Computed values

According to DFT (PBE), neutral Ni on the In site (Ni(In)) (6-fold site) in Ni3In2S2 shandite (supercell size: 28 atoms) has a D(E) averaged from about 0.4 eV below to about 0.4 eV above EF of 0.588 states/eV per atom, a spin polarisation near the Fermi level of -15.61 %, a net spin magnetic moment per cell of 0.848 μ_B and a maximum site-projected spin moment of 0.899 μ_B. According to DFT-LDA, the neutral Si vacancy (V(Si)) in monoclinic ordered Si0.5Ge0.5 (space group C2/m, no. 12) (biaxial ε∥ = -1% in (11-20) ({110} in cubic indices), 36 atoms/cell, Si-rich chemical potentials) (remark: doubtful) has a defect formation enthalpy ΔHf of 2.88 eV. According to DFT (r2SCAN), the neutral O vacancy (V(O)) (next to 1 Sn and 1 Ti) in orthorhombic Ba2SnTiO6 (space group Amm2, no. 38) (30-atom supercell, referenced to the pure elements) (remark: doubtful: it includes the strain energy of another functional's geometry) has a defect formation enthalpy ΔHf of 4.50 eV. At the DFT-LDA level, a neutral O vacancy (site 3 of 5) in MgZn4O5 (space group R3m) (30-atom cell, from the pure elements) shows a defect formation enthalpy ΔHf of 4.81 eV. According to DFT (PBE), cubic Li2CuGe(110) (space group F-43m, no. 216) (film 6.4 angstroms in thickness) has a surface energy γ of 0.90 J/m². At the DFT (PBE) level, rock salt PbSe(110) (space group Fm-3m, no. 225) (film 6.6 angstroms in thickness) shows a workfunction of 4.40 eV. According to DFT (PBEsol), the (100) surface of PdNiSn2 (space group Pmn21) (3.9 Å film) has a workfunction of 4.47 eV. According to RPBE, orthorhombic WSiGe(010) (space group Cmmm, no. 65) (film 4.0 angstroms in thickness) (remark: doubtful: it includes the strain energy of another functional's geometry) has a surface energy γ of 1.62 J/m². At the vdW-DF-C09 level, orthorhombic TiNbO4 (space group Cmmm, no. 65) shows a D(E) averaged from about 0.2 eV below to about 0.2 eV above EF of 0.547 states/eV per atom. At the DFT (PBEsol) level, the neutral Zn vacancy (V(Zn)) in rhombohedral ordered Hg0.5Zn0.5Se (space group R3m, no. 160) (supercell size: 28 atoms) shows a calculated gap between the highest occupied and lowest unoccupied levels of 0.000 eV. According to DFT (PBE), β-Mn2V2O7 has an atomic volume of 12.6 A^3/atom. As measured, Mn2V2O7 (C2/m) has a volume of 12.85 Å³/atom (diffraction). At the SevenNet-0+D3(BJ) (machine-learned potential) level, rhombohedral Sb2Se2Te (space group R3m, no. 160) shows an atomic volume of 28.2 A^3/atom. Measurements on it find a volume of 28.79 Å³/atom (diffraction).